DFT results

Crystal & Space group & System & Functional & Remark & Result & lab value \\
\hline
PtAg5 & P-62m & - & PBEsol & without LO-TO splitting & ω$_{max}$(Γ) 184 cm^-1 & - \\
Si$_{7}$C & Pmm2, no. 25 & ε_[010] = +2.4%, uniaxial & PET-MAD-S 1.6 (machine-learned potential) & - & average volume per atom 17.5 Å^3/atom & - \\
ScTaN$_{2}$O & Ima2, no. 46 & - & r²SCAN & - & average volume per atom 11.7 Å^3/atom & - \\
ZnSiPBi & I2$_{1}$2$_{1}$2$_{1}$, no. 24 & - & ωB97X & - & calculated E$_{g}$ 4.48 eV & - \\
V$_{2}$Al$_{3}$ & C2/m, no. 12 & - & SevenNet-l3i5 (machine-learned potential) & doubtful: it relaxed to a cell whose proportions differ from the given one's by over 8%; without LO-TO splitting & ω$_{max}$(Γ) 351 cm^-1 & - \\
Ca$_{3}$AlN$_{3}$ & P4/mmm, no. 123 & +2% strain along [001], no Poisson relaxation & PET-OMAD-S (machine-learned potential) & without LO-TO splitting & ω$_{max}$(Γ) 924 cm^-1 & - \\
BaFe2C2 & I4/mmm & +1.5% biaxial strain in the (001) plane & MN12-SX & - & calculated E$_{g}$ 0.00 eV & - \\
CsKAg$_{2}$O$_{4}$ & C2, no. 5 & - & LDA & doubtful: it relaxed to a cell whose proportions differ from the given one's by over 8% & average volume per atom 20.9 Å^3/atom & - \\
WNbC$_{2}$ & Pmm2, no. 25 & - & MS-PBEl & - & near-Fermi-level density of states (DOS, window half-width ≈ 0.2 eV) 0.609 states/eV per atom; Fermi-surface average of v$_{F}$ 3.734 10⁵ m/s & - \\
Li3ClIBr & Cc & - & r2SCAN+SOC & doubtful & hole effective mass m$_{h}$* harmonically averaged over directions 2.109 m0 & - \\
Mg$_{2}$Zn$_{3}$Se$_{3}$Te$_{2}$ & Cm, no. 8 & - & PBEsol & - & bulk elastic modulus 51 GPa & - \\
wurtzite MgTe & P63mc & at 3 GPa & sX-LDA & - & average volume per atom 29.7 Å^3/atom & MgTe (P63mc) at ambient pressure: volume 33.00 Å³/atom (diffraction) \\